Calculated properties

[r2SCAN] Cd₃HgSSe₃ [P3m1]: C13 = 38.36 GPa, C33 = 84.98 GPa, C44 = 12.38 GPa, VRH Poisson's ratio = 0.373, polycrystalline longitudinal sound velocity = 3.503 km/s, polycrystalline shear wave velocity = 1.579 km/s
[PBEsol] Cu2HgSiS3Se [Cm]: hole effective mass (harmonic mean over directions) = 0.410 m0, polycrystalline shear modulus in the Voigt-Reuss-Hill approximation = 28.57 GPa, Young's modulus (Voigt–Reuss–Hill average) = 76.62 GPa, VRH Poisson's ratio = 0.341, polycrystalline longitudinal sound velocity = 4.587 km/s
[evGW@r2SCAN] HfSnW₂O₁₀ [Cm], constrained to the HfVW₂O₁₀ lattice: calculated minimum vertical band gap = 2.328 eV
[r2SCAN] NbMo3Se6Te2 [P3m1], at 4 GPa: D(E) averaged from about 0.4 eV below to about 0.4 eV above EF = 0.274 states/eV per atom
[r2SCAN] TiCoPtAl [F-43m]: D(E) averaged from about 0.2 eV below to about 0.2 eV above EF = 0.202 states/eV per atom, mean magnitude of the group velocity on the Fermi surface = 2.919 10⁵ m/s, spin polarization near the Fermi level = 83.99 %, highest spin magnetic moment among all atomic sites = 1.686 Bohr magnetons
[MS0] NpCl3 [P63/m], +1.5% uniaxial strain along [0001], other dimensions held: total magnetic moment per atom = 1.00 μ_B/atom
[SCAN] ScZrTaO₆ [P4₂nm] (remark: doubtful: it includes the strain energy of another functional's geometry): E_form = -3.59 eV/atom
[LDA] La₆YSe₈ [Fm-3m]: cell volume per atom = 28.2 Å3/atom
[LDA] KTlCdSnTe₄ [I222]: electron band mass = 0.28 m0
[HSE06] Pb₄CGe₃ [P3m1]: E_form = 0.63 eV/atom
[LDA] pyrite-type lead dioxide, +3% uniaxial strain parallel to [001]: elastic strain energy = 4.768 meV atom⁻¹, tension-positive uniaxial stress = 3.961 GPa
[LC-ωPBE] Ga₂Al₂PAs₃ [P3m1], -1% uniaxial strain parallel to [0001]: cell volume per atom = 21.2 Å3/atom
[TPSSh] beta-oxygen (O), external pressure of 1 GPa: total magnetic moment per atom = 1.00 μ_B/atom
[SevenNet-0 (machine-learned potential)] Fe₅GaSn₂ [P4/mmm]: E_form = 0.06 eV/atom
[PET-MAD-S 1.6 (machine-learned potential)] Rb₆H₄ClF [C2/m] (remark: without LO-TO splitting): highest Γ-point phonon frequency = 714 cm^-1
[EAM (force field)] PtNi₄ [Immm]: polycrystalline shear modulus in the Voigt-Reuss-Hill approximation = 71.15 GPa, Young's modulus (Voigt–Reuss–Hill average) = 190.2 GPa, VRH Poisson's ratio = 0.337, polycrystalline longitudinal sound velocity = 4.802 km/s, polycrystalline shear wave velocity = 2.382 km/s, Debye temperature derived from elastic moduli = 353.8 K
[PBEsol] Sn6SSe4Te [P3m1], on the lattice of Ge6SSe4Te: calculated band gap = 0.00 eV
[DD-RSH-CAM] InNbO4 [P2/c], -1% biaxial strain in the (001) plane: calculated minimum vertical band gap = 6.101 eV
[r2SCAN] L12 LuPd₃: cell volume per atom = 16.7 Å3/atom [experimental value: volume = 16.43 Å³/atom (diffraction)]
[HSE06] NaCaIrH₆ [P4/nmm], +1.6% equibiaxial strain in (001), other strain components zero: electron band mass = 0.53 m0
[SevenNet-0 (machine-learned potential)] Rb₂NbO₃F [I4mm] (remark: without LO-TO splitting): highest Γ-point phonon frequency = 782 cm^-1
[HSE06] SnSi₆CGe₆ [Cm]: calculated band gap = 0.00 eV
[PBEsol] Nb₃Se [Pm-3n], constrained to the Nb₃Te lattice: D(E) averaged from about 0.2 eV below to about 0.2 eV above EF = 0.573 states/eV per atom
[r2SCAN] RhPtNiGa [F-43m], biaxially strained by +2.25% in the (110) plane: D(E) averaged from about 0.2 eV below to about 0.2 eV above EF = 0.813 states/eV per atom, mean magnitude of the group velocity on the Fermi surface = 2.196 10⁵ m/s, spin polarization near the Fermi level = -77.51 %, highest spin magnetic moment among all atomic sites = 0.973 Bohr magnetons, M_orb for the most magnetic atomic species = 0.060 Bohr magnetons, elastic strain energy = 7.642 meV atom⁻¹